First-principles data

At the PBEsol level, NaSn$_{2}$As$_{2}$ (R$\bar{3}$m) shows a volume per atom of 25.5 Å³/atom. Experimentally, it has a volume of 25.55 Å³/atom (diffraction).
At the PBE level, Zn$_{2}$SnGeO$_{6}$ (R3) (+3% biaxial strain parallel to (10$\bar{1}$0)) shows a volume per atom of 11.2 Å³/atom.
According to SCAN, α-NaCoO$_{2}$ (P = 5 GPa) has a volume per atom of 9.0 Å³/atom.
At the PBE level, In2Cu (I4/mmm) shows a volume per atom of 21.1 Å³/atom.
According to PBE+D3(BJ), ZrSn$_{3}$S$_{4}$Se$_{4}$ (P3m1) (-1.2% biaxial strain parallel to (0001)) has a volume per atom of 23.4 Å³/atom.
According to LDA, Ba$_{2}$PbSnO$_{6}$ (Fm$\bar{3}$m) has a volume per atom of 14.4 Å³/atom.
At the PET-OMat-S (machine-learned potential) level, Ga$_{4}$NAs$_{2}$Sb (Pmm2) shows a volume per atom of 21.4 Å³/atom.
At the SevenNet-0 (machine-learned potential) level, K$_{2}$TaBiS$_{6}$ (P4/mmm) shows a volume per atom of 26.7 Å³/atom.